r2SCAN-L predicts that GePtO4 (P2/m) has a volume per atom of 10 Å³/atom. PBEsol gives Mg2Cd4S3Se3 (P3m1) a volume per atom of 26 Å³/atom. LDA gives ordered CdAl0.75Ga0.25AsO (P1) a volume per atom of 18 Å³/atom. PBEsol+D3(BJ) predicts that CO2 (P4_2/mnm) (at 4 GPa) has a volume per atom of 11 Å³/atom. Measurements on CO2 (Pa-3) at ambient pressure find a volume of 14.82 Å³/atom (150 K, diffraction). PBEsol+D3(BJ) predicts that Ba2Sr2P2O (I4/mmm) (+2% biaxial strain in the (001) plane) has a volume per atom of 27 Å³/atom. LDA gives NbAl (P63/mmc) a volume per atom of 17 Å³/atom. HSE06 predicts that ordered TiAsTe0.5Se0.5 (Imm2) has a volume per atom of 19 Å³/atom. PBEsol predicts that SnGeSi (Imm2) has a volume per atom of 20 Å³/atom. r2SCAN predicts that HfZr4MoN6 (P3m1) has a volume per atom of 12 Å³/atom. r2SCAN+SOC predicts that HgInPSe (R3m) has a volume per atom of 27 Å³/atom. vdW-DF-cx gives WOBr2I2 (C2/m) a volume per atom of 28 Å³/atom. r2SCAN gives In3GaP2Sb2 (C2) (+1% biaxial strain in the (100) plane) a volume per atom of 29 Å³/atom.